At the PBE+rVV10L level, rhombohedral aluminum zirconium carbide (Al4Zr3C6) [R-3m] shows a calculated band gap of 0.00 eV.
At the PET-OMat-S+D3(BJ) (machine-learned potential) level, wurtzite boron phosphide [P6_3mc] ((0001) in-plane biaxial strain of +2%) shows a volume of 11.9 Å³ per atom. Measurements on unstrained BP (F-43m) find a volume of 11.77 Å³/atom (diffraction).
At the PET-OMAD-S (machine-learned potential) level, Rb2TaNbO6 [Fm-3m] shows a shear modulus (Hill average) of 117.1 GPa, a Young's modulus (Hill average) of 291.1 GPa, an elastic constant C11 of 388.4 GPa, an elastic constant C12 of 89.46 GPa, an elastic constant C44 of 99.35 GPa and a Poisson's ratio (Hill average) of 0.243.
At the PBEsol level, a freestanding sheet of molybdenum diselenide shows an ionization energy of 5.35 eV.
At the PET-OMAD-S (machine-learned potential) level, tetragonal Sc2Hf2O5Se2 [I4/mmm] (at a pressure of 4 GPa) shows a volume of 15.3 Å³ per atom.
According to PBE, trigonal ordered Mg0.5Zn0.5Te [P3m1] has a formation energy of -0.66 eV per atom.
At the LAK level, copper shows a volume of 12.2 Å³ per atom. When it is measured, the volume is 11.50 Å³/atom (diffraction).
According to PET-MAD-S 1.6 (machine-learned potential), tetragonal yttrium scandium nitride (YScN2) [P4/mmm] (uniaxial strain ∥ [110]: +1.6%) has a lowest optical phonon at the zone centre (negative if imaginary) of -69.97 cm⁻¹.
According to PBE, tetragonal chromium nitride [I4/mmm] (at a pressure of 2.5 GPa) has a calculated band gap of 0.00 eV.
At the PBE+D4 level, trigonal gallium aluminum antimonide (Ga2AlSb3) [P3m1] (ordered, space group P3m1, 33% unlike pairs) (remark: doubtful: the cell isn't fully relaxed) shows a volume of 29.1 Å³ per atom.
At the MACE-MPA-0 (machine-learned potential) level, monoclinic Y2GeSiO7 [Cm] shows a shear modulus (Hill average) of 50.30 GPa and a Young's modulus (Hill average) of 133.3 GPa.
At the LDA level, hcp Ag [P63/mmc] (-3% biaxial strain in the (0001) plane, other dimensions held) (remark: without LO-TO splitting) shows a highest zone-center phonon of 208 cm⁻¹.
According to optB86b-vdW, cubic barium titanate [Pm-3m] ((001) plane strained biaxially by +1.5%, remaining dimensions unchanged) has an electron effective mass of 0.60 electron masses. In the lab, unstrained BaTiO3 (phase not stated) shows an electron mass of 10 m_e (smallest effective mass, slightly oxygen-deficient).
According to HSE06@PBE, monoclinic ZnN2H4Se [P2_1] has a calculated band gap of 3.62 eV.
At the r²SCAN+rVV10 level, monoclinic PbSbS2Br [C2/m] shows a hole mass (harmonic mean over directions) of 0.819 m_e, a shear modulus (Hill average) of 12.53 GPa, a Young's modulus (Hill average) of 33.42 GPa, a Poisson's ratio (Hill average) of 0.333 and a longitudinal speed of sound in a polycrystal of 2.998 km/s.
At the PBEsol level, CoNiRhAl [I-4m2] shows a magnetic moment of 0.52 μB per atom.
According to PBEsol, InSc2AlSe6 [R3] has a hole mass (harmonic mean over directions) of 0.738 m_e.
At the PET-OMAD-S (machine-learned potential) level, B2 TiRu ((001) in-plane biaxial strain of -1.6%) shows a volume of 13.8 Å³ per atom. Measurements on unstrained TiRu (Pm-3m) find a volume of 14.47 Å³/atom (diffraction).
At the PBEsol level, rhombohedral hafnium zirconium tungsten carbide (HfZr3WC5) [R3m] (uniaxial strain ∥ [11-20]: +1.5%) shows a volume of 12.1 Å³ per atom.
At the PBEsol level, tetragonal strontium platinum germanide (SrPtGe3) [I4mm] shows a lattice constant a of 4.485 Å, a lattice constant c of 10.07 Å, a density of 8.209 g/cm³ and a mean distance to the nearest neighbour of 2.648 Å. When it is measured, a = 4.486, c = 10.136 Å (BaNiSn3 type, powder, X-ray Rietveld refinement).
At the PBE level, orthorhombic Mn2SeSO8 [Amm2] (ferromagnetic) shows a magnetic moment of 0.83 μB per atom.
At the PBE level, a freestanding sheet of ordered W0.5Mo0.5S2 (uniaxial ΔL/L_0 = +0.75% along the in-plane direction orthogonal to a shortest lattice vector) shows an ionization energy of 5.83 eV.
According to PBE, cubic manganese indium carbide (Mn3InC) [Pm-3m] has a density of states within about 0.2 eV of the Fermi level of 1.036 states/eV per atom, a spin polarisation near the Fermi level of -56.19 % and a largest spin moment on one atom of 1.858 μB.
At the PET-OMAD-S (machine-learned potential) level, HfVN2 [P-6m2] shows an elastic constant C44 of 111.2 GPa, a Poisson's ratio (Hill average) of 0.282, a longitudinal speed of sound in a polycrystal of 6.529 km/s, a transverse speed of sound in a polycrystal of 3.598 km/s and an elastic Debye temperature of 557.2 K.
At the GLLB-SC level, trigonal ordered MgCl1.5Br0.5 [P3m1] shows a calculated smallest direct gap of 7.933 eV.
According to LDA, rhombohedral sodium titanium molybdenum oxide (Na2TiMoO6) [R3] has a volume of 10.9 Å³ per atom.
At the PBE level, monoclinic hafnium oxide shows a lattice constant a of 5.146 Å, a lattice constant b of 5.196 Å, a lattice constant c of 5.339 Å, a density of 9.932 g/cm³, a mean distance to the nearest neighbour of 2.079 Å and a β of the conventional cell of 99.60 °. When it is measured, a = 5.117, b = 5.175, c = 5.291 Å (on the paper's own axes) and the density is 10.3 g/cm³ (monoclinic, powder).
According to PBEsol, orthorhombic BaCdOS [Cmcm] (keeping the BaZnOS lattice) (remark: without LO-TO splitting) has a highest zone-center phonon of 591 cm⁻¹.
At the PBE level, rhombohedral bismuth ferrite [R3c] ((10-10) plane strained biaxially by -3%, remaining dimensions unchanged) (remark: not the ground state) shows a mean distance to the nearest neighbour of 2.038 Å, a shortest distance from Bi to its first shell of neighbours of 2.379 Å and a longest distance from Bi to its first shell of neighbours of 2.446 Å.
At the LDA level, rhombohedral lithium tantalum oxide (Li7TaO6) [R3] shows a lattice constant a of 5.435 Å, a lattice constant c of 14.39 Å, a density of 4.404 g/cm³, a mean distance to the nearest neighbour of 1.884 Å, a shortest distance from Li to its first shell of neighbours of 1.825 Å and a longest distance from Li to its first shell of neighbours of 2.047 Å.
According to PBE, BaSrTi2O6 [Amm2] has a longest distance from Ba to its first shell of neighbours of 2.950 Å.
According to PBEsol, trigonal RuCo intermetallic [P3m1] has a spin polarisation near the Fermi level of -3.86 % and a largest spin moment on one atom of 1.390 μB.